Simulation summary

compound	symmetry	system	theory	result	expt.
hexagonal BaSi2 (barium disilicide)	P6/mmm	-	PBEsol	energy of formation -0.42 eV per atom	BaSi2 (Pnma): formation enthalpy = -36.6 kcal/mol (298 K)
anatase TiO2	I41/amd	(110) surface, 6.7 Å film	PBE	ionization potential 6.54 eV	TiO2 (anatase, I41/amd): ionisation energy = 7.3 eV (valence band maximum relative to vacuum)
orthorhombic VCuSSe	Pmm2	Cd on the vanadium site, 12.5% Cd substitution	PBEsol	lattice constant a 3.871 Å; lattice constant b 3.880 Å; lattice constant c 5.263 Å; mean distance from the doped site to its 4 nearest neighbours 2.558 Å; change in volume per atom 1.130 %	-
NaBaInGa2P4	P-42m	-	PET-MAD-S 1.6 (machine-learned potential)	volume 26.7 Å³ per atom	-
rhombohedral ordered Sn0.125Si0.875	R3m	-	PBE	lattice constant a 3.971 Å; lattice constant c 39.01 Å	-
orthorhombic WMnCo2P2	Pmn21	-	PBE	density 9.809 g/cm³; mean distance to the nearest neighbour 2.292 Å; lattice constant a 3.562 Å; lattice constant b 5.897 Å; lattice constant c 6.747 Å; mean distance from W to its 15 nearest neighbours 2.746 Å	-
orthorhombic ordered Sc0.5In0.5N	Pmmn	-	PET-MAD-S 1.6 (machine-learned potential)	shear modulus (Hill average) 117.2 GPa; Young's modulus (Hill average) 292.2 GPa; Poisson's ratio (Hill average) 0.247; longitudinal speed of sound in a polycrystal 7.304 km/s; transverse speed of sound in a polycrystal 4.235 km/s; elastic Debye temperature 612.4 K	-
CuAu-ordered Ga2PAs	P-4m2	neutral P vacancy, 32-atom cell	PBEsol	mean outward shift of the defect site's first shell of neighbours -0.210 Å; largest shift of a host atom 0.232 Å	-
Li2NbBiO6	R-3	(11-20) surface, 7.8 Å film	PBE	electron affinity 5.89 eV	-
alpha-cristobalite SiO2	P41212	(001) surface, 10.6 Å film	BKS (force field)	surface energy 3.12 J/m²	SiO2 (amorphous): mean surface energy = 0.259 J/m² (296 K, surface enthalpy, dried precipitated silica gel, heat of solution calorimetry)
orthorhombic WGeSi	Cmmm	neutral Ge vacancy defect, 36-site supercell	PBEsol	mean outward shift of the defect site's first shell of neighbours -0.063 Å; largest shift of a host atom 0.247 Å	-
hexagonal AlB2 (aluminum diboride)	P6/mmm	Fe on the Al site, sublattice concentration 1/8	r2SCAN	density of states within about 0.4 eV of the Fermi level 0.158 states/eV per atom	-
orthorhombic ordered Ta0.25Nb0.75N(100) surface	Imm2	4.4 Å thin film	PBEsol	mean distance to the nearest neighbour 2.094 Å; distance between the film's outermost nuclei 2.771 Å; shortest distance between two atoms 2.034 Å	-
CoSi2 (cobalt disilicide)	-	thin (111)-oriented layer, ~12 Å thick, outermost Si replaced by W	PBEsol	work function 4.35 eV	-
orthorhombic NiPtGe(100) surface	Pmmn	4.2 Å thin film	PET-OMat-S (machine-learned potential)	surface energy 1.20 J/m²	-
monoclinic IrTe2 (iridium ditelluride)	C2/m	(010) face, 6.0 Å thin film	r2SCAN	work function 5.00 eV	IrTe2 (P-3m1): work function = 5.3 eV (single crystal, (001) face, 298 K, photoemission secondary-electron edge)